Calculated properties

We ran revPBE on CuCdSe₂O₆ [P2₁/c] (remark: it relaxed far from the starting structure) and found that its formation energy per atom is -0.72 eV atom⁻¹.
We ran optB88-vdW on Sb5O7I [P21/c] and found that its formation energy per atom is -1.34 eV atom⁻¹.
When YbNaS₂ [R3̄m] is calculated with rVV10, the formation energy per atom is -1.68 eV atom⁻¹.
We ran BEEF-vdW on CrB-type NbB [Cmcm] and found that its formation energy per atom is -0.81 eV atom⁻¹.
In experiments on PdAu3 (alloy, Fm-3m), the formation enthalpy is -32 kJ/mol (298 K, direct reaction calorimetry). When L12 PdAu3 [Pm-3m] is calculated with r2SCAN0, the formation energy per atom is -0.11 eV atom⁻¹.
As measured, Mn3B4 (Immm) has a formation enthalpy of -236.4 kJ/mol (orthorhombic, 298 K). We ran r2SCAN+D4 on Mn₃B₄ [Immm] and found that its formation energy per atom is -0.43 eV atom⁻¹.
Experiment gives Sn3Y5 (P63/mcm) a formation enthalpy of -582.4 kJ/mol, or -0.7545 eV/atom (calorimetry). We ran RPBE on Sn₃Y₅ [P6₃/mcm] and found that its formation energy per atom is -0.74 eV atom⁻¹.
In the lab, NiF2 (P42/mnm) shows a formation enthalpy of -657 kJ/mol (tetragonal, 298 K). When rutile NiF2 [P42/mnm] is calculated with optB86b-vdW, the formation energy per atom is -1.78 eV atom⁻¹.
Measurements on LiF (Fm-3m) find a formation enthalpy of -616 kJ/mol, or -3.192 eV/atom (298 K). When LiF [Fm3̄m] is calculated with HSE06+D3, the formation energy per atom is -3.16 eV atom⁻¹.
When PrPt2 [Fd-3m] is calculated with r2SCAN-L, the formation energy per atom is -1.05 eV atom⁻¹.
When KY(TeO3)2 [Pnma] is calculated with PBE0, the formation energy per atom is -1.92 eV atom⁻¹.
Experiment gives PbB4O7 (Pmn21) a formation enthalpy of -2858 kJ/mol (298 K). When PbB4O7 [Pmn21] is calculated with r2SCAN+D3, the formation energy per atom is -2.45 eV atom⁻¹.